MACE-MPA-0+D3(BJ) (machine-learned potential) gives W2S3Se (space group Pmc21, #26) a volume per atom of 18.5 A^3/atom. When unstrained TiRu (Pm-3m) is measured, the volume is 14.42 Å³/atom (diffraction). r2SCAN meta-GGA gives B2 TiRu (space group Pm-3m) (+3% uniaxial strain along [001]) a volume per atom of 14.7 A^3/atom. DFT (PBE) gives ZrHfS4 (space group P-4m2, #115) a volume per atom of 20.7 A^3/atom. rev-vdW-DF2 gives Ge2BiGaTe5 (space group P3m1) (P3m1 order with 10% unlike pairs) a volume per atom of 29.1 A^3/atom. DFT-LDA gives AgCo (space group P-6m2, #187) (-1.2% uniaxial strain along [11-20]) a volume per atom of 13.2 A^3/atom. PET-MAD-S 1.6 (machine-learned potential) gives K4Cl3Br (space group R-3m, #166) (+3% biaxial strain in the (0001) plane) a volume per atom of 33.1 A^3/atom. In experiments on unstrained SrCoO3 (Pm-3m), the volume is 11.23 Å³/atom (diffraction). MACE-MPA-0 (machine-learned potential) predicts that cubic perovskite SrCoO3 (space group Pm-3m) (-3% biaxial strain in the (001) plane) has a volume per atom of 11.5 A^3/atom. Experimentally, SiSe2 (Ibam) has a volume of 28.25 Å³/atom (diffraction). MACE-MPA-0 (machine-learned potential) predicts that SiSe2 (space group I-42d, #122) has a volume per atom of 27.5 A^3/atom.